## Hf2NbGe2 (P4/mbm), (201) surface
r²SCAN results
surface energy: 2.0 J/m^2

## trigonal lutetium(III) hydride
HSE06 results
mass density: 8.48 g/cm³
experimental value: density 8.36 g/cm³ (hexagonal)

## manganese gallium sulfide (#82)
r2SCANh results
calculated minimum direct band gap: 3.50 eV
calculated E_gap with SO coupling: 3.50 eV
mass density: 3.49 g/cm³
decomposition energy ΔEd (compound minus competing phases): -21 meV atom⁻¹
experimental value: band gap 3.75 eV (single crystal, along c, spectroscopic ellipsometry), band gap 3.47 eV (single crystal, in the basal plane, spectroscopic ellipsometry); MnGa2S4 (α, C2/c): density 3.6 g/cm³ (X-ray density)

## LiHfAl6 (P4/mmm), (112) surface
r²SCAN results
WF: 4.2 eV

## zinc-blende MgSe (F-43m)
r2SCAN+rVV10 results
electron band mass: 0.22 mₑ

## Hf3Re (010) surface (#71)
r²SCAN results
WF: 4.3 eV

## La3Si2O (101) surface (#15)
r2SCAN+rVV10 results
surface energy: 1.0 J/m^2

## CoAl2O4 (Fd-3m), neutral O vacancy, O-rich
r2SCANh results
formation energy E_f: 6.6 eV